compound; space group; case; functional; remark; result; measured
PbSi3Ge8; P1; -; AM05; doubtful: it includes the strain energy of another functional's geometry; energy of formation 0.09 eV/atom; -
triclinic ordered TiS2Br1.5Cl0.5; P1; -; HISS+SOC; -; calculated band gap 2.30 eV; -
tetragonal K2MoCl4Br2; I4/mmm; -; r²SCAN+SOC; -; "density of states within about 0.2 eV of the Fermi level 0.199 states/eV per atom; largest spin moment on one atom 1.696 μB; largest orbital moment on one atom, in size 0.020 μB"; -
high-pressure clinoenstatite (magnesium metasilicate); C2/c; at 2 GPa; r2SCAN; -; lowest optical phonon at the zone centre (negative if imaginary) 171.6 cm⁻¹; -
monoclinic Al4CoNi; P2/m; -; r2SCAN; -; volume 12.8 Å³/atom; -
CdAu2Zn; P4/mmm; -; r2SCAN; -; "density of states within about 0.2 eV of the Fermi level 0.228 states/eV per atom; mean Fermi velocity 14.17 10⁵ m/s; Drude plasma energy (mean over directions) 9.055 eV; Drude plasma energy (in the basal plane) 9.015 eV; Drude plasma energy (along c) 9.133 eV; resistivity times mean free path, ρλ (mean over directions) 9.035 10⁻¹⁶ Ω m²"; -
Sr5S4Se; C2/m; -; r2SCAN; without LO-TO splitting; top optical phonon 242 cm-1; -
tetragonal CuSc2ZrO; P4/mmm; -; r2SCAN; -; volume 16.3 Å³/atom; -
cubic YZrLi2; Fm-3m; on the lattice of YZrZn2; HSE06; -; density of states within about 0.2 eV of the Fermi level 0.975 states/eV per atom; -
rhombohedral WAg5; R32; -; AM05; -; volume 16.3 Å³/atom; -
monoclinic Mg8NiRh3; C2/m; -; r2SCAN; -; "density of states within about 0.4 eV of the Fermi level 0.320 states/eV per atom; highest zone-centre vibration of the computed cell 327.6 cm⁻¹; energy of mixing from Mg2Rh and Mg2Ni in the I4/mmm structure -4.689 meV/atom"; -
trigonal YAlWS6; P312; -; PET-MAD-S 1.6 (machine-learned potential); -; "elastic constant C44 25.33 GPa; Poisson's ratio (Hill average) 0.359; longitudinal speed of sound in a polycrystal 5.135 km/s; transverse speed of sound in a polycrystal 2.407 km/s; elastic Debye temperature 290.1 K"; -
AlLa3Y2; P4/mmm; -; SevenNet-0 (machine-learned potential); -; energy of formation -0.10 eV/atom; -
monoclinic HgBeS2; Cm; -; PBEsol; -; "transverse speed of sound in a polycrystal 2.326 km/s; elastic Debye temperature 291.0 K"; -
monoclinic BaSrCaTeO6; Cm; -; HSE06; -; calculated smallest direct gap 5.409 eV; -
tetragonal NiGe (nickel monogermanide); P4/nmm; -4.5% biaxial strain in the (110) plane; rVV10; -; volume 13.0 Å³/atom; unstrained NiGe (Pnma): volume = 13.40 Å³/atom (diffraction)